DFT results

In experiments on NbSb2 (C2/m), the volume is 22.35 Å³/atom (diffraction).
Task: estimate the r²SCAN result for NbSb$_2$ (space group C2/m).
Answer: volume 22.9 A^3/atom

Q: What does PBEsol give for Pb$_2$ZrSnO$_6$ (space group I4/m)?
A: The cell parameter a is 5.748 Å, the lattice constant c is 8.293 Å, the ρ$_{calc}$ is 8.730 g/cc, the mean NN distance is 2.179 Å, the shortest bond length from O to its first coordination sphere is 2.064 Å and the maximum first-shell O–neighbour separation r$_{max}$ is 2.084 Å.

Task: estimate the PBEsol result for Mn$_3$Fe$_3$Pb$_2$ (space group P$\bar{6}$m2).
Answer: ρ$_{calc}$ 11.03 g/cc, mean NN distance 2.504 Å, cell parameter a 5.549 Å, lattice constant c 4.216 Å and average of the 12 shortest interatomic distances from the Pb site 2.781 Å

As measured, BaTiO3 (Pm-3m) has a band gap of 3.41 eV (thermal gap from high-temperature equilibrium conductivity (above 600 C), conductivity minimum vs PO2).
Task: estimate the GW (G0W0 from LDA) result for cubic BaTiO$_3$ (space group Pm$\bar{3}$m).
Answer: calculated bandgap energy 3.00 eV

Task: estimate the rSCAN result for PdCu5Sn2 (space group Pmm2) (remark: doubtful: it includes the strain energy of another functional's geometry).
Answer: formation enthalpy -0.08 eV/atom

Task: estimate the PBE result for ordered BaZr$_{0.5}$Ti$_{0.5}$O$_3$ (space group P4/mmm) (biaxial ε$_∥$ = -4.5%, (001) plane).
Answer: strain along the (001) plane normal 3.211 %

Experimentally, Au (Fm-3m) has a bulk modulus of 166 GPa (approximate).
Task: estimate the PBE+rVV10L result for face-centered cubic Au.
Answer: incompressibility 152 GPa

Q: What does r²SCAN give for MnAl$_2$Te$_4$ (space group Fmm2)?
A: The net magnetization is 0.00 μB per atom.

Q: What does PBE give for YSc (space group P-6m2)?
A: The calculated bandgap energy is 0.00 eV.

Task: estimate the PET-OMAD-S (machine-learned potential) result for Bi4Sn (space group I4/mmm).
Answer: incompressibility 57 GPa

Q: What does LDA give for HfTaTi$_2$Si$_4$ (space group Pmmm) (at p = 12 GPa)?
A: The average DOS within approximately ±0.2 eV of the Fermi level is 0.509 states/eV per atom.

Q: What does WC give for Ba$_2$LaAsO$_6$ (space group C2/m) (lattice fixed to that of Ba$_2$LaSbO$_6$) (remark: doubtful)?
A: The m$_e$* is 0.50 m0.

Task: estimate the PET-OMAD-S (machine-learned potential) result for Co4HfZrSi4 (space group C2/m) (+0.75% biaxial strain in the (100) plane).
Answer: volume 13.2 A^3/atom

Q: What does MACE-MPA-0 (machine-learned potential) give for Ta$_2$CS (space group Amm2)?
A: The lowest optical phonon frequency at Γ (imaginary shown as negative) is -81.83 1/cm.

Q: What does PBE give for KAgO (space group F-43m) (remark: without LO-TO splitting)?
A: The highest-frequency Γ mode without LO–TO splitting is 226 1/cm.

Q: What does PET-OMAD-S (machine-learned potential) give for a two-dimensional (2D) nanosheet of MoS$_2$ (remark: without LO-TO splitting)?
A: The highest-frequency Γ mode without LO–TO splitting is 462 1/cm.